Simulation summary

1. Sr2LuFeO6 (space group Fm-3m), -2% biaxial strain in the (001) plane: HSE06 (remark: not the ground state) maximum site-projected spin moment 2.777 μ_B
2. CrGaB2O6 (space group R-3), spins 120° spiral: LDA maximum site-projected spin moment 2.663 μ_B, E − E(FM start) 0.316 meV per Cr atom
3. HgCr2O4 (space group I41/amd), -3% biaxial strain in the (100) plane: PBEsol maximum site-projected spin moment 2.299 μ_B, strain-induced change in total energy 14.16 meV atom⁻¹, half-trace of the in-plane stress tensor (compression negative) -6.667 GPa; vs experiment: HgCr2O4 (Fd-3m): ordered moment 1.74 μB (for Cr, assuming a single magnetic phase, at a low temperature, by neutron diffraction, on a polycrystal)
4. VF3 (space group Pm-3m), spins up-down-up-down: HSE06 maximum site-projected spin moment 1.531 μ_B
5. Cr3AgO8 (space group C2/m): LDA maximum site-projected spin moment 2.268 μ_B
6. WRhCoCu (space group F-43m): HSE06 (remark: doubtful) maximum site-projected spin moment 1.639 μ_B
7. HfCrRuAl (space group F-43m): r²SCANh maximum site-projected spin moment 3.398 μ_B
8. UWB4 (space group Cmmm), +3% biaxial strain in the (001) plane, other dimensions held: AM05+SOC (remark: doubtful) maximum site-projected spin moment 0.551 μ_B
9. Pb4MnSe2Te3 (space group I4mm), +1.2% biaxial strain in the (001) plane: HSE06 (remark: not the ground state) maximum site-projected spin moment 4.665 μ_B, strain-induced change in total energy 3.134 meV atom⁻¹, half-trace of the in-plane stress tensor (compression negative) 1.298 GPa
10. Cd4MnSe4Te (space group I-4): r²SCANh maximum site-projected spin moment 4.483 μ_B
11. W2VSe4Te2 (space group P3m1): TASK maximum site-projected spin moment 1.339 μ_B
12. Rb2AgCrI6 (space group P-3m1), spins alternating (0001) planes: HSE06 maximum site-projected spin moment 3.244 μ_B
13. C10H24Cu2N4O8 (space group P-1): r²SCAN+D3(BJ)+SOC (remark: not the ground state) maximum site-projected spin moment 0.604 μ_B, highest atom-resolved orbital moment mL in absolute value 0.043 μ_B
14. Ag2Cr2SnS6 (space group C2): PBEsol maximum site-projected spin moment 2.799 μ_B, energy per atom referenced to the C2/m-ordered phase with 67% unlike pairs -0.439 meV atom⁻¹
15. HTT La2NiO4, +4.5% uniaxial strain along [001]: r2SCAN (remark: not the ground state) maximum site-projected spin moment 1.608 μ_B, uniaxial stress σ (positive in tension) 8.379 GPa; vs experiment: unstrained La2NiO4 (P42/ncm): ordered moment 1.7 μB (for Ni, roughly)
16. VSe (space group Cmcm): AM05 maximum site-projected spin moment 2.040 μ_B
17. Na2AlNiO4 (space group P2/m): r2SCAN (remark: not the ground state) maximum site-projected spin moment 0.901 μ_B
18. CoGaB2O6 (space group R-3), spins alternating (0001) planes: PBEsol maximum site-projected spin moment 0.000 μ_B, total energy with respect to the ferromagnetically initialised solution -822.3 meV per Co atom
19. C20H16Br4FeS8Se8 (space group P-1), +0.5% uniaxial strain along [010]: HSE06+D3(BJ) maximum site-projected spin moment 4.026 μ_B
20. Ca2FeCuO4 (space group C2/m), at 4.5 GPa: r²SCAN+rVV10 maximum site-projected spin moment 3.127 μ_B
21. beta-CrPO4 (space group Cmcm), spins alternating (110) planes: mBJ maximum site-projected spin moment 2.752 μ_B; vs experiment: CrPO4 (Cmcm): ordered moment 2.55 μB (for Cr, give or take 0.1, at 5 K, by neutron diffraction, on a powder)
22. Na2MnSnS4 (space group I-4), on the lattice of Na2MnSnSe4: PBEsol maximum site-projected spin moment 4.175 μ_B, median optical transition energy 4.746 eV
23. Cs2FeBrF6 (space group I4/mmm), spins alternating (001) planes: N12-SX maximum site-projected spin moment 4.235 μ_B
24. NpS (space group Fm-3m), +2.4% biaxial strain in the (001) plane: HSE06+SOC maximum site-projected spin moment 3.364 μ_B, highest atom-resolved orbital moment mL in absolute value 5.111 μ_B; vs experiment: unstrained NpS (Fm-3m): ordered moment 0.9 μB (for Np, 4.2 K)